Computed values

Formula	Symmetry	System	Theory	Remark	Result	observed
Zr2GaP	R-3m, rhombohedral	-	PET-MAD-S 1.6 (machine-learned potential)	-	lowest Γ-point phonon frequency excluding acoustic modes (imaginary reported as negative) 148.1 cm⁻¹	-
MnZnTe2	P-4m2, tetragonal	-	DFT (r2SCAN)	-	maximum site-projected spin moment 4.075 μB	-
TiNiAgAl	F-43m, cubic	pressurized to 8 GPa	BEEF-vdW	without LO-TO splitting	top zone-centre optical mode 289 cm⁻¹	-
FeGa2Al6	P-62m	-	PET-OMat-S (machine-learned potential)	without LO-TO splitting	top zone-centre optical mode 312 cm⁻¹	-
Li3VSe2Te2	Cmm2, orthorhombic	-	LAK	doubtful: it includes the strain energy of another functional's geometry	formation enthalpy -0.9 eV/atom	-
GaAl3As2PSb	Cm, monoclinic	-	DFT-PBEsol	-	cell volume per atom 24 Å³/atom	-
Ba4As2HBr	R-3m, rhombohedral	(0001) biaxial strain, ε = +3%	DFT (r2SCAN)	-	cell volume per atom 35 Å³/atom	-
As4SeS3Cl4	Cm, monoclinic	-	HSE06+D3(BJ)	-	formation enthalpy -0.4 eV/atom	-
MnCo	Pm-3m, cubic	(110) biaxial strain, ε = +3.6%	hybrid DFT (HSE06)	-	density of states N(E) averaged over approximately EF ± 0.2 eV 0.427 states/eV per atom; spin polarization near EF -41.94 %; maximum site-projected spin moment 4.012 μB	-
Zr3TiO8	P-43m, cubic	(001) biaxial strain, ε = -1.6%	DFT-PBEsol	-	theoretical band gap 3.4 eV	-
h-gallium monotelluride	-	+1.2% strain applied along the [1-100] axis	rVV10	without LO-TO splitting	top zone-centre optical mode 264 cm⁻¹	GaTe (P63/mmc): highest zone-centre phonon 287.3 cm⁻¹ (film, 9 nm, Raman)
AgAu3In8	Pm-3m	-	PET-OMAD-S (machine-learned potential)	-	B0 64 GPa	-
BaPdLiIn	R3m, rhombohedral	-	DFT (r2SCAN)	-	density of states N(E) averaged over approximately EF ± 0.2 eV 0.809 states/eV per atom; avg. Fermi velocity vF 3.723 10⁵ m/s	-
InGaBr6	C2	-	r2SCAN+D3(BJ)	-	density 4.659 g/cc; mean nearest-neighbor separation 2.564 Å; cell length a 6.590 Å; cell length b 11.42 Å; lattice parameter c 6.642 Å; angle β between the conventional lattice vectors a and c 108.8 °	-
Ga4AlP4Sb	Imm2	-1% biaxial strain in the (001) plane	DFT-PBEsol	-	total energy per atom referenced to zero strain 1.712 meV/atom; mean in-plane stress (negative in compression) -1.282 GPa	-
niobium gallium carbide MAX phase	P63/mmc, hexagonal	-	hybrid DFT (HSE06)	-	cell volume per atom 14 Å³/atom	-
Cd4ZnSTe4	R3m	-0.5% biaxial strain in the (11-20) plane	Stillinger-Weber (force field)	-	total energy per atom referenced to zero strain 0.424 meV/atom; mean in-plane stress (negative in compression) -0.439 GPa	-
La4Ag3Zn	P4/mmm, tetragonal	pressurized to 8 GPa	DFT (r2SCAN)	-	cell volume per atom 24 Å³/atom	-
Ga3AlP2As2	Fmm2	-	DFT-PBEsol	-	cell volume per atom 21 Å³/atom	-
CdHg3O4	Pm, monoclinic	(010) biaxial strain, ε = +2%	HSEsol+SOC	-	theoretical band gap 1.2 eV	-
MgTaRuIr	F-43m, cubic	-	hybrid DFT (HSE06)	doubtful	theoretical band gap 0.4 eV	-
Ca2ScSe3	Immm	-	PET-OMAD-S (machine-learned potential)	-	lowest Γ-point phonon frequency excluding acoustic modes (imaginary reported as negative) 99.96 cm⁻¹	-
AlPd2Ga	Cmcm, orthorhombic	-	AM05	-	density of states N(E) averaged over approximately EF ± 0.2 eV 0.334 states/eV per atom	-
MgVO3	Cmcm, orthorhombic	-	hybrid DFT (HSE06)	-	theoretical band gap 4.0 eV	-